| formula | space group | case | method | V/N [Å^3/atom] | experiment |
|---|---|---|---|---|---|
| Cs2TiCl6 | Fm-3m | - | r²SCAN+rVV10 | 29.0 | volume 29.64 Å³/atom (diffraction) |
| NiSiP$_2$ | I-42d | - | r2SCAN | 16.8 | - |
| Pt$_2$AgH | P3m1 | - | r2SCAN | 12.9 | - |
| Li$_4$Ba | I4/mmm | - | r2SCAN | 31.9 | Li4Ba (P63/mmc): volume 30.88 Å³/atom (293 K, diffraction) |
| ThTe$_3$ | Cmcm | - | r²SCAN+rVV10 | 31.9 | - |
| K3Sb | P63/mmc | - | r²SCAN+rVV10 | 42.0 | volume 42.02 Å³/atom (diffraction) |
| Sn$_3$PI$_3$ | R3m | - | r²SCAN+rVV10 | 36.6 | - |
| SrHg3 | P63/mmc | - | r²SCAN+rVV10 | 26.4 | - |
| Ti$_3$AuB$_4$ | P-6m2 | - | r2SCAN | 10.7 | - |
| Sn$_2$SeBr$_2$ | R-3m | - | HSE06+D3 | 30.0 | - |
| Sn$_4$Sb$_5$Te$_3$ | Cm | spin-paired calculation | r²SCAN+rVV10 | 31.4 | - |
| BiSnTe | P3m1 | - | r²SCAN+rVV10 | 33.4 | - |
| LiMg$_2$In | F-43m | - | r2SCAN | 20.7 | - |
| NaLi$_2$ | Fd-3m | - | r2SCAN | 27.1 | - |
| MgPd$_6$PbB | F-43m | - | r2SCAN | 15.3 | - |
| KAl2Ge | P4/nmm | - | r2SCAN | 23.0 | - |
| LaCuGa | P-6m2 | - | r2SCAN | 22.1 | - |
| LiNbAs | Pnma | - | r2SCAN | 15.2 | - |
| Nb$_2$PTe$_2$ | R-3m | - | r²SCAN+rVV10 | 22.9 | - |
| CsKMg$_2$F$_6$ | Pm-3m | - | r2SCAN | 13.7 | - |
| K8Li6Be6SiF30 | Pm-3 | - | r²SCAN+rVV10 | 15.8 | - |
| AlOCl | Pca21 | - | r²SCAN+D4 | 18.6 | AlOCl (Pmmn): volume 16.71 Å³/atom (diffraction) |
| MgCr$_2$O$_7$ | R-3 | - | r²SCAN+rVV10 | 15.8 | - |
| TiB$_2$O$_5$ | Pnna | - | r²SCAN+rVV10 | 14.9 | - |
| Mg$_2$TiNiH$_4$ | P4/mmm | - | PBEsol | 9.2 | - |
| K3AlSb2O6 | P-3m1 | - | r2SCAN | 16.1 | - |
| Cs3Ge3SbCl12 | R3m | - | r²SCAN+rVV10 | 33.1 | - |
| CsInPo$_2$ | C2/c | - | r²SCAN+rVV10 | 44.6 | - |
| LaIrGeO | P4/nmm | - | r2SCAN | 18.6 | - |
| CsBaSb | P6$_3$/mmc | - | r²SCAN+rVV10 | 41.3 | - |
| YRhP | P6$_3$/mmc | - | PBE | 18.7 | - |
| AlSb$_2$S$_4$Cl | C2/m | - | r²SCAN+rVV10 | 22.0 | - |